{"compound": "triclinic Nb8Ba8K8TeS31", "space_group": "P1, #1", "method": "HSEsol", "V/N [Å³ per atom]": 29}
{"compound": "rhombohedral Sr3NaSbO6", "space_group": "R-3c, #167", "method": "BEEF-vdW", "V/N [Å³ per atom]": 15}
{"compound": "orthorhombic AlNiCa2O5", "space_group": "Ima2, #46", "method": "r²SCAN", "V/N [Å³ per atom]": 11}
{"compound": "monoclinic Sc5Ca2O9", "space_group": "C2/m, #12", "method": "r²SCAN", "V/N [Å³ per atom]": 12}
{"compound": "V2Ru3Te", "space_group": "I4/mmm", "method": "r²SCAN", "V/N [Å³ per atom]": 18}
{"compound": "cubic V2Mg3O8", "space_group": "P4_332, #212", "method": "HSE06", "V/N [Å³ per atom]": 11}
{"compound": "orthorhombic In3KC2", "space_group": "Immm, #71", "method": "r²SCAN", "V/N [Å³ per atom]": 23}
{"compound": "tetragonal Ta2AcCsO7", "space_group": "P4/mmm, #123", "method": "r²SCAN", "V/N [Å³ per atom]": 16}
{"compound": "monoclinic V2RhScO8", "space_group": "C2/m, #12", "method": "r2SCAN+U", "V/N [Å³ per atom]": 12}
{"compound": "Pr6Pt4Sn3", "space_group": "I4/mcm", "method": "r²SCAN", "V/N [Å³ per atom]": 27}
{"compound": "cubic NiO", "space_group": "Fm-3m, #225", "measured": "volume = 9.11 Å³/atom (diffraction)", "method": "r2SCAN+rVV10", "V/N [Å³ per atom]": 9}
{"compound": "hexagonal PbHf3B5", "space_group": "P-6m2, #187", "method": "r²SCAN", "V/N [Å³ per atom]": 13}
{"compound": "monoclinic Be7HgTe8", "space_group": "Cm, #8", "method": "r2SCAN+rVV10", "V/N [Å³ per atom]": 24}
{"compound": "triclinic YLuGd2Si2O10", "space_group": "P-1, #2", "method": "r²SCAN", "V/N [Å³ per atom]": 13}
{"compound": "rhombohedral Th3YC4", "space_group": "R-3m, #166", "method": "r²SCAN", "V/N [Å³ per atom]": 18}
{"compound": "tetragonal SnNiK2Se4", "space_group": "I4/mcm, #140", "method": "r²SCAN", "V/N [Å³ per atom]": 27}
{"compound": "orthorhombic SnPbCa2Se4", "space_group": "Imm2, #44", "method": "r2SCAN+rVV10", "V/N [Å³ per atom]": 27}
{"compound": "monoclinic Cd2Pd3Mn", "space_group": "P2/m, #10", "method": "r²SCAN", "V/N [Å³ per atom]": 16}
{"compound": "monoclinic Si6P2S9", "space_group": "C2, #5", "method": "HSEsol", "V/N [Å³ per atom]": 20}
{"compound": "trigonal Al2Cd4Nb4Ti2C3", "space_group": "P-3m1, #164", "method": "r2SCAN+rVV10", "V/N [Å³ per atom]": 16}
{"compound": "Ga7AlP8", "space_group": "F-43m", "method": "r2SCAN+rVV10", "V/N [Å³ per atom]": 20}
{"compound": "rhombohedral GdSi62N", "space_group": "R3m, #160", "method": "r²SCAN", "V/N [Å³ per atom]": 20}
{"compound": "Cs2Pd9Pt4Rh2Te30", "space_group": "P-31m", "method": "r2SCAN+rVV10", "V/N [Å³ per atom]": 27}
{"compound": "orthorhombic Ta2CaO4", "space_group": "Pmm2, #25", "method": "r²SCAN", "V/N [Å³ per atom]": 12}
{"compound": "orthorhombic VSr2O4Cl", "space_group": "Pbcm, #57", "method": "r²SCAN", "V/N [Å³ per atom]": 18}
{"compound": "tetragonal V2Y2Si3O12", "space_group": "I4_1/acd, #142", "method": "r2SCAN+U+rVV10", "V/N [Å³ per atom]": 11}
{"compound": "monoclinic Sr3BrCl5", "space_group": "C2/m, #12", "method": "r2SCAN+rVV10", "V/N [Å³ per atom]": 34}
{"compound": "tetragonal Sc13N15", "space_group": "P4/nmm, #129", "method": "r²SCAN", "V/N [Å³ per atom]": 12}
{"compound": "monoclinic Cu5LiAs2S8", "space_group": "Pm, #6", "method": "r²SCAN", "V/N [Å³ per atom]": 18}
{"compound": "tetragonal PdCo2", "space_group": "I4/mmm, #139", "method": "r²SCAN", "V/N [Å³ per atom]": 12}
{"compound": "NaSc3Ga4Hf2N10", "space_group": "P3m1", "method": "r²SCAN", "V/N [Å³ per atom]": 12}
{"compound": "Gd8AgGa7O24", "space_group": "P21/c", "method": "r²SCAN", "V/N [Å³ per atom]": 11}